Calculated properties

Crystal	Symmetry	System	Method	Remark	Result	experiment
MgAg3	I4/mmm	(100) surface, 6.1 Å film	PBE	-	calculated electronic band gap 0.00 eV	-
Li8Cd4Sn3Pd intermetallic	Pm-3m	-	PBEsol	-	E_f -0.33 eV per atom	-
wolfram (W)	Im-3m	(110) surface, 11.2 Å thick film	PBEsol	-	E_surf 3.62 J/m^2	W (Im-3m): mean surface energy 2.8 J/m² (crystal-vapor)
Al2SeS	R3m	sheet, 3 layers	HSE06@PBE	doubtful	conduction band minimum below the vacuum level 3.80 eV	-
In4PAs3	R3m	Se substituting for As (site 1 of 3), 1 in 12	PBE+D3(BJ)	doubtful: it includes the strain energy of another functional's geometry	substitution energy E_sub -0.13 eV	-
sodium bismuth niobium oxide (Na2BiNbO6)	R3	point defect Va_O^{0} (site 1 of 2), periodic cell with 30 atoms	PBEsol	-	mean outward displacement of first-shell atoms from the defect site -0.046 Å; displacement d_max of the most displaced host atom 0.985 Å	-
Ti2CTe2	I4/mmm	isolated sheet, 3 layers thick	r2SCAN+rVV10	-	cleaving energy 0.38 J/m^2	-
platinum disulphide (PtS2)	Pa-3	-	PBEsol	-	V/N 16.4 A^3/atom	PtS2 (P-3m1): volume 18.26 Å³/atom (diffraction)